{"compound": "rhombohedral perovskite KNbO3", "method": "PBEsol", "elastic constant C33 [GPa]": 239.8, "elastic constant C44 [GPa]": 36.18, "ν_VRH": 0.341, "aggregate compressional wave velocity VP [km/s]": 6.534, "shear sound speed (polycrystalline) [km/s]": 3.212, "Debye temperature (elastic) [K]": 458.8}
{"compound": "TaCu3Al2", "space_group": "P63/mmc", "method": "PBEsol", "elastic constant C33 [GPa]": 287.2, "elastic constant C44 [GPa]": 47.25, "ν_VRH": 0.319, "aggregate compressional wave velocity VP [km/s]": 5.298, "shear sound speed (polycrystalline) [km/s]": 2.731, "Debye temperature (elastic) [K]": 382.4}
{"compound": "tetragonal SrCuSF", "space_group": "P4/nmm, no. 129", "method": "PBEsol", "elastic constant C33 [GPa]": 106.1, "elastic constant C44 [GPa]": 44.05, "ν_VRH": 0.286, "aggregate compressional wave velocity VP [km/s]": 4.971, "shear sound speed (polycrystalline) [km/s]": 2.721, "Debye temperature (elastic) [K]": 356.9}
{"compound": "tetragonal YSi3", "space_group": "I4/mmm, no. 139", "method": "HSE06", "elastic constant C33 [GPa]": 182.4, "elastic constant C44 [GPa]": 56.65, "ν_VRH": 0.256, "aggregate compressional wave velocity VP [km/s]": 6.415, "shear sound speed (polycrystalline) [km/s]": 3.673, "Debye temperature (elastic) [K]": 467.9}
{"compound": "trigonal W2Ru", "space_group": "P-3m1, no. 164", "method": "PBEsol", "elastic constant C33 [GPa]": 502.4, "elastic constant C44 [GPa]": 81.53, "ν_VRH": 0.385, "aggregate compressional wave velocity VP [km/s]": 4.926, "shear sound speed (polycrystalline) [km/s]": 2.133, "Debye temperature (elastic) [K]": 290.5}
{"compound": "tetragonal Zr2V4TaMoGe4", "space_group": "I4mm, no. 107", "method": "r²SCAN", "elastic constant C33 [GPa]": 346.6, "elastic constant C44 [GPa]": 90.24, "ν_VRH": 0.319, "aggregate compressional wave velocity VP [km/s]": 5.775, "shear sound speed (polycrystalline) [km/s]": 2.979, "Debye temperature (elastic) [K]": 396.0}
{"compound": "tetragonal RuO2", "space_group": "P42/mnm, no. 136", "method": "PBEsol", "elastic constant C33 [GPa]": 579.0, "elastic constant C44 [GPa]": 115.4, "ν_VRH": 0.347}
{"compound": "tetragonal WCo2Al3", "space_group": "P4/mmm, no. 123", "method": "PBEsol", "elastic constant C33 [GPa]": 212.5, "elastic constant C44 [GPa]": 126.3, "ν_VRH": 0.303, "aggregate compressional wave velocity VP [km/s]": 6.105, "shear sound speed (polycrystalline) [km/s]": 3.243, "Debye temperature (elastic) [K]": 464.2}
{"compound": "Sc4LiAg3", "space_group": "P4/mmm", "method": "r²SCAN", "elastic constant C33 [GPa]": 84.44, "elastic constant C44 [GPa]": 39.69, "ν_VRH": 0.301, "aggregate compressional wave velocity VP [km/s]": 4.503, "shear sound speed (polycrystalline) [km/s]": 2.403, "Debye temperature (elastic) [K]": 293.6}
{"compound": "WC-type ZrSe", "space_group": "P-6m2", "method": "LDA", "elastic constant C33 [GPa]": 268.1, "elastic constant C44 [GPa]": 138.6, "ν_VRH": 0.246, "aggregate compressional wave velocity VP [km/s]": 5.825, "shear sound speed (polycrystalline) [km/s]": 3.379, "Debye temperature (elastic) [K]": 416.4}
{"compound": "tetragonal SnGe4SiN8", "space_group": "I-4, no. 82", "method": "PBEsol", "elastic constant C33 [GPa]": 250.7, "elastic constant C44 [GPa]": 125.8, "ν_VRH": 0.297, "theoretical Vickers hardness (Hv, empirical model) [GPa]": 13.23, "aggregate compressional wave velocity VP [km/s]": 7.343, "shear sound speed (polycrystalline) [km/s]": 3.948}
{"compound": "Ba4BiTe2Br", "space_group": "I4/mmm", "method": "PBEsol", "elastic constant C33 [GPa]": 62.59, "elastic constant C44 [GPa]": 9.62, "ν_VRH": 0.262, "aggregate compressional wave velocity VP [km/s]": 3.014, "shear sound speed (polycrystalline) [km/s]": 1.711, "Debye temperature (elastic) [K]": 163.6}
{"compound": "Nb2TiGeC4", "space_group": "P3m1", "method": "r²SCAN", "elastic constant C33 [GPa]": 214.6, "elastic constant C44 [GPa]": 64.25, "ν_VRH": 0.352, "aggregate compressional wave velocity VP [km/s]": 6.947, "shear sound speed (polycrystalline) [km/s]": 3.324, "Debye temperature (elastic) [K]": 468.8}
{"compound": "trigonal NiAgCu2Al6", "space_group": "P3m1, no. 156", "method": "PBEsol", "elastic constant C33 [GPa]": 251.1, "elastic constant C44 [GPa]": 56.14, "ν_VRH": 0.285, "aggregate compressional wave velocity VP [km/s]": 6.209, "shear sound speed (polycrystalline) [km/s]": 3.404, "Debye temperature (elastic) [K]": 459.2}
{"compound": "Lu4FeMg3", "space_group": "P4/mmm", "system": "on the lattice of Lu4FeZn3", "method": "r²SCAN", "elastic constant C33 [GPa]": 107.2, "elastic constant C44 [GPa]": 66.17, "ν_VRH": 0.313, "aggregate compressional wave velocity VP [km/s]": 4.122, "shear sound speed (polycrystalline) [km/s]": 2.150, "Debye temperature (elastic) [K]": 265.1}
{"compound": "rhombohedral SnSi3O6", "space_group": "R3, no. 146", "method": "rev-vdW-DF2", "elastic constant C33 [GPa]": 38.41, "elastic constant C44 [GPa]": 5.52, "ν_VRH": 0.287}
{"compound": "trigonal ZrPt2Se3Te3", "space_group": "P3m1, no. 156", "method": "r2SCAN+D3(BJ)", "elastic constant C33 [GPa]": 34.91, "elastic constant C44 [GPa]": 24.11, "ν_VRH": 0.227}
{"compound": "trigonal CaPb2S3", "space_group": "P-3m1, no. 164", "system": "at the lattice parameters of CaSn2S3", "method": "PBEsol", "elastic constant C33 [GPa]": 105.9, "elastic constant C44 [GPa]": 58.92, "ν_VRH": 0.287, "aggregate compressional wave velocity VP [km/s]": 4.352, "shear sound speed (polycrystalline) [km/s]": 2.380, "Debye temperature (elastic) [K]": 275.3}
{"compound": "tetragonal Pt2Ag3", "space_group": "I4/mmm, no. 139", "method": "HSE06", "elastic constant C33 [GPa]": 179.0, "elastic constant C44 [GPa]": 56.80, "ν_VRH": 0.362, "aggregate compressional wave velocity VP [km/s]": 3.751, "shear sound speed (polycrystalline) [km/s]": 1.746, "Debye temperature (elastic) [K]": 230.2}
{"compound": "tetragonal CuGaSiTe4", "space_group": "I-4, no. 82", "method": "PBEsol+D3(BJ)", "elastic constant C33 [GPa]": 61.02, "elastic constant C44 [GPa]": 34.78, "ν_VRH": 0.281, "aggregate compressional wave velocity VP [km/s]": 3.642, "shear sound speed (polycrystalline) [km/s]": 2.009, "Debye temperature (elastic) [K]": 220.5}
{"compound": "tetragonal Ru3CoNiAl5", "space_group": "P4mm, no. 99", "method": "PBEsol", "elastic constant C33 [GPa]": 338.0, "elastic constant C44 [GPa]": 125.2, "ν_VRH": 0.265, "aggregate compressional wave velocity VP [km/s]": 6.918, "shear sound speed (polycrystalline) [km/s]": 3.915, "Debye temperature (elastic) [K]": 557.5}
{"compound": "trigonal CsLaZnF6", "space_group": "P312, no. 149", "method": "PBEsol", "elastic constant C33 [GPa]": 24.03, "elastic constant C44 [GPa]": 9.20, "ν_VRH": 0.345, "aggregate compressional wave velocity VP [km/s]": 3.065, "shear sound speed (polycrystalline) [km/s]": 1.491, "Debye temperature (elastic) [K]": 180.3}
{"compound": "tetragonal Sc3Ag2In", "space_group": "P4/mmm, no. 123", "method": "PBEsol", "elastic constant C33 [GPa]": 104.1, "elastic constant C44 [GPa]": 56.65, "ν_VRH": 0.318, "aggregate compressional wave velocity VP [km/s]": 4.560, "shear sound speed (polycrystalline) [km/s]": 2.353, "Debye temperature (elastic) [K]": 288.2}
{"compound": "trigonal Mg3Zn3Se2Te4", "space_group": "P3m1, no. 156", "method": "PBEsol", "elastic constant C33 [GPa]": 80.07, "elastic constant C44 [GPa]": 13.64, "ν_VRH": 0.333, "aggregate compressional wave velocity VP [km/s]": 3.890, "shear sound speed (polycrystalline) [km/s]": 1.946, "Debye temperature (elastic) [K]": 213.3}
{"compound": "LuCuO2", "space_group": "P63/mmc", "method": "BEEF-vdW", "elastic constant C33 [GPa]": 281.4, "elastic constant C44 [GPa]": 16.31, "ν_VRH": 0.352}
{"compound": "trigonal CaH2O2", "space_group": "P-3m1, no. 164", "method": "r2SCAN+rVV10", "elastic constant C33 [GPa]": 55.52, "elastic constant C44 [GPa]": 15.14, "ν_VRH": 0.256, "experimental value": "C33 = 35.4 GPa (single crystal, Brillouin scattering), C44 = 12 GPa (portlandite, single crystal, Brillouin spectroscopy), Poisson's ratio = 0.225 (portlandite, polycrystal average from single-crystal elastic constants, Brillouin spectroscopy)"}
{"compound": "rhombohedral Ba2PBr", "space_group": "R-3m, no. 166", "method": "HSE06", "elastic constant C33 [GPa]": 39.52, "elastic constant C44 [GPa]": 15.51, "ν_VRH": 0.262, "aggregate compressional wave velocity VP [km/s]": 3.392, "shear sound speed (polycrystalline) [km/s]": 1.927, "Debye temperature (elastic) [K]": 190.4}
{"compound": "rhombohedral NaLuSe2", "space_group": "R-3m, no. 166", "system": "at the lattice parameters of NaGdSe2", "method": "PBEsol", "elastic constant C33 [GPa]": 50.34, "elastic constant C44 [GPa]": 19.81, "ν_VRH": 0.205, "aggregate compressional wave velocity VP [km/s]": 3.366, "shear sound speed (polycrystalline) [km/s]": 2.050, "Debye temperature (elastic) [K]": 229.2}
{"compound": "tetragonal ZrPt6Al", "space_group": "P4/mmm, no. 123", "method": "PBEsol", "elastic constant C33 [GPa]": 351.6, "elastic constant C44 [GPa]": 124.5, "ν_VRH": 0.323, "aggregate compressional wave velocity VP [km/s]": 4.678, "shear sound speed (polycrystalline) [km/s]": 2.391, "Debye temperature (elastic) [K]": 321.5}
{"compound": "CoRuNi4Zn2C2", "space_group": "I4/mmm", "method": "r²SCAN", "elastic constant C33 [GPa]": 485.2, "elastic constant C44 [GPa]": 86.94, "ν_VRH": 0.313, "aggregate compressional wave velocity VP [km/s]": 6.476, "shear sound speed (polycrystalline) [km/s]": 3.377, "Debye temperature (elastic) [K]": 509.9}
{"compound": "hexagonal Mg2PdAl", "space_group": "P63/mmc, no. 194", "method": "r²SCAN", "elastic constant C33 [GPa]": 121.3, "elastic constant C44 [GPa]": 49.07, "ν_VRH": 0.258, "aggregate compressional wave velocity VP [km/s]": 5.852, "shear sound speed (polycrystalline) [km/s]": 3.341, "Debye temperature (elastic) [K]": 421.8}
{"compound": "Hf3SnS7Se", "space_group": "P3m1", "method": "r2SCAN+D3(BJ)", "elastic constant C33 [GPa]": 35.14, "elastic constant C44 [GPa]": 9.91, "ν_VRH": 0.222}